Calculated properties

[DFT-PBE] FeCuC2O6 (R-3), biaxially strained by -1.5% in the (0001) plane: atomic volume = 10 Å³ per atom
[rSCAN] TiZr5N6 (Pmmm), biaxially strained by -1% in the (001) plane: density of states within about 0.4 eV of the Fermi energy = 0.342 states/eV per atom
[SevenNet-0 (machine-learned potential)] anduoite (RuAs2): lowest ω_opt(Γ) (< 0 if imaginary) = 63.52 1/cm
[DFT-PBEsol] PdCs2F6 (Fm-3m), uniaxial strain ε = -2% along [111]: strain energy per atom = 0.591 meV atom⁻¹, uniaxial stress (tension positive) = -0.393 GPa
[DFT-PBEsol] SnSi5Ge6 (Cm), uniaxial strain ε = -0.5% along [010] (remark: doubtful: the gap is so narrow that the bands may be inverted): average electron effective mass = 0.27 mₑ
[MACE-MPA-0 (machine-learned potential)] RhBiO2S (P4mm): second-order elastic constant C44 = 6.27 GPa, ν (Hill average) = 0.400
[DFT-r2SCAN] V3Ag2S6Te (P-62m), uniaxial strain ε = -2.4% along [1-100]: atomic volume = 17 Å³ per atom [lab value: unstrained V3Ag2S6Te (P-62m): volume 17.74 Å³/atom (293 K, diffraction)]
[PW91] ScTaS2 (P-6m2): atomic volume = 20 Å³ per atom
[DFT-r2SCAN] MgVAsO6 (Cm): a = 9.514 angstrom, b = 3.596 angstrom, unit-cell parameter c = 6.580 angstrom, ρ = 3.735 g/cm^3, mean distance to the closest neighbouring atom = 1.733 angstrom, conventional-cell β = 103.6 °
[GFN1-xTB (tight binding)] Ga3PAs2 (I-4m2), lattice parameters set to In3PAs2 values: second-order elastic constant C44 = 26.24 GPa, ν (Hill average) = 0.153, longitudinal wave velocity of the polycrystalline aggregate = 3.876 km s⁻¹, transverse elastic wave velocity in the polycrystal = 2.480 km s⁻¹, Debye temperature ΘD from the average sound velocity = 268.6 K
[DFT-PBE] Bi2MnSe2Te2 (R3m), +2% (0001) biaxial strain, out-of-plane dimension fixed: net spin moment = 0.7 Bohr magnetons per atom
[DFT (LDA)] SnHfSe3Te (Cm), +3% (100) biaxial strain, out-of-plane dimension fixed: theoretical VBM–CBM gap = 0.0 eV
[DFT-r2SCAN] Mo7Ta (C2/m): shortest Ta–neighbor distance in the first coordination shell = 2.744 angstrom, first-shell Ta bond distance (max.) = 2.764 angstrom
[WC] AlYN2 (R-3m): theoretical VBM–CBM gap = 0.6 eV
[DFT-PBE] Ru3Hf (Pm-3m): atomic volume = 15 Å³ per atom
[DFT-PBEsol] W2VN3 (P-6): density of states within about 0.2 eV of the Fermi energy = 0.815 states/eV per atom
[PBE+D3(BJ)] B4N3P (Imm2): average electron effective mass = 0.34 mₑ
[LAK] Ti2P4Se (P-6m2): density of states within about 0.2 eV of the Fermi energy = 0.533 states/eV per atom
[DFT-PBE] cubic antiperovskite MgCNi3, under 9 GPa: a = 3.761 angstrom, ρ = 6.632 g/cm^3, mean distance to the closest neighbouring atom = 2.036 angstrom, shortest Ni–neighbor distance in the first coordination shell = 1.880 angstrom, first-shell Ni bond distance (max.) = 1.880 angstrom, relative volume change = -4.565 % [lab value: MgCNi3 (cubic antiperovskite, Pm-3m) at ambient pressure: a = 3.806 Å (powder)]
[DFT-r2SCAN] Ta2LaCs2O8 (P4/mmm) (remark: doubtful: the average over energy may be far from the value at the Fermi level itself, and can even change the other way): density of states within about 0.4 eV of the Fermi energy = 0.380 states/eV per atom
[PET-OMAD-S+D3(BJ) (machine-learned potential)] ordered In0.375Ga0.625N (P3m1): K0 = 162 GPa
[PET-OMat-S (machine-learned potential)] TiTaCN (R3m): atomic volume = 11 Å³ per atom
[PBE+U] VBa2Na3O6 (Fddd): largest atomic spin magnetic moment = 0.000 μ_B
[DFT-PBE] PdNi7Ge7Si (Pm), -0.8% biaxial strain in the (001) plane: a = 5.340 angstrom, b = 3.480 angstrom, unit-cell parameter c = 11.90 angstrom, ρ = 7.914 g/cm^3, mean distance to the closest neighbouring atom = 2.359 angstrom, shortest Ni–neighbor distance in the first coordination shell = 2.285 angstrom